## AcRuGe2 in Cmcm, (010) surface
RPBE results
adsorption energy of H by RPBE: -0.23 eV
adsorption energy of CO by RPBE: -0.42 eV
adsorption energy of H less that of CO by RPBE: 0.19 eV

## (010) MoV2O8 surface in Pmn21
r²SCAN+rVV10 results
semilocal ionisation energy: 8.44 eV
semilocal electron affinity: 6.85 eV

## double perovskite neodymium magnesium titanate
r²SCAN results
volume: 11.9 Å³ per atom

## (110) ditantalum silicide surface in I4/mcm
r²SCAN results
surface energy: 3.06 J/m²

## 2% compressively strained Ag(100)/NiO/NiO/NiO heterostructure
VASP (PBE+U) results
work function: 3.54 eV
ordering energy: 64.7 meV
work of separation: 0.411 J/m²

## 6 µm of 4H-BN, doped to 1e16 cm⁻³
PBEsol results
energy above the binaries: 6.9 meV per atom

## (21-30) PtRbCsGe surface in P3m1
r²SCAN+rVV10 results
surface energy: 0.36 J/m²

## LiPd in P-6m2, (10-10) surface
PBE results
surface energy: 1.10 J/m²

## NV⁻ in 3C-SiC with cap Ge at (−1, −1, +0.5)% strain
VASP (PBE) results
zero-field splitting D: 1811 MHz
contact coupling a of ¹³C at C1: 45.3 MHz
dipolar coupling b of ¹³C at C1: 22.7 MHz

## Be-doped BAs (10^18.55 cm⁻³) grown at 900 °C with an anion share of 1
VASP (PBEsol with hybrid band edges) results
remark: in holes, at the solubility limit
log10 of the doping limit per cm³: 19.22

## TlCuSc2Se4 in R3m
HSE06 results
calculated least direct gap: 1.87 eV

## Cu3K3Sb2 in R-3m
r²SCAN+rVV10 results
density: 4.19 g/cm³
energy above competing phases: 84 meV/atom
cohesive energy: 2.86 eV/atom

## yttrium orthoaluminate in Pnma
r²SCAN results
energy of formation: -3.64 eV per atom
lab value: formation enthalpy = -1813.4 kJ/mol (perovskite, 298 K)

## perovskite RhNdO3 in Pnma
r²SCAN results
energy of formation: -2.35 eV per atom

## NbLiTe2 in P63/mmc
r²SCAN+rVV10 results
density: 6.52 g/cm³
cohesive energy: 4.13 eV/atom

## ZnScAsO in R-3m
HSE06+D3 results
net moment: 0.00 μB per atom

## HfO2: monoclinic HfO2 with 1 C, 1 F and 3 H added, and 1 O removed, structure 70d9c1
r²SCAN results
energy from the start: -4.30 eV

## Hg3O2F2 in I213
r²SCAN+rVV10 results
volume: 15.4 Å³ per atom

## Pd(NO3)2 in P21/c
r²SCAN+rVV10 results
volume: 11.7 Å³ per atom

## CdHf in P4/nmm
r²SCAN results
energy of formation: -0.10 eV per atom

## Bi2ZnCa2 in Cmc21
r²SCAN+rVV10 results
energy of the cheapest swap of two unlike atoms: 1.77 eV

## ordered Cs0.5Li0.5YO2 in R-3m
r²SCAN results
net moment: 0.00 μB per atom

## BiPb2F7 in Imm2
r²SCAN results
energy of formation: -2.54 eV per atom

## Cu2CdI4 in I-42m
DD-r²SCANH with spin-orbit coupling results
calculated band gap: 2.88 eV

## Zn-doped GaSe (10^16.9 cm⁻³) grown at 900 °C with an anion share of 0.75
Our DFT code (r²SCAN) results
log10 of the holes per cm³: 16.53
log10 of the solubility per cm³: 18.83
supersaturation: -0.645 eV

## LaNaSiSe4 in Ama2, H interstitial (H_i)
the study of a defect (r²SCAN, against HSE06's band edges) results
defect's formation energy in mid-gap, under the growth that favours it: 1.79 eV

## PtTe2 in P-3m1
r²SCAN+D4 results
calculated band gap: 0.00 eV
lab value: PtTe2 (layered 1T, P-3m1): band gap = 0.5 eV (monolayer, scanning tunneling spectroscopy)

## SiC: 4H-SiC with 2 Al and 1 C added, and 3 Si removed, in charge state −2, structure d86706
Our DFT code (PBEsol) results
energy from the start: -0.12 eV

## MgZn2-type Mg2Eu
r²SCAN results
density: 3.81 g/cm³
energy above competing phases: -28 meV/atom
cohesive energy: 1.99 eV/atom
states at Fermi level: 0.75 per eV per atom

## Pd3Rb2S4 in Fmmm
r²SCAN results
energy of formation: -0.86 eV per atom

## (101) LaLiGe surface in Pnma
RPBE results
barrier to splitting gaseous NH3 in RPBE: 0.16 eV
barrier to splitting adsorbed NH3 in RPBE: 0.79 eV
transition-state energy for splitting NH3 in RPBE: 0.16 eV
adsorption energy of whole NH3 in RPBE: -0.63 eV
energy of NH3's fragments side by side in RPBE: -1.32 eV

## Th3Si5Te in Ama2
r²SCAN+rVV10 results
density: 7.71 g/cm³
energy above competing phases: 44 meV/atom
cohesive energy: 5.84 eV/atom
states at Fermi level: 0.33 per eV per atom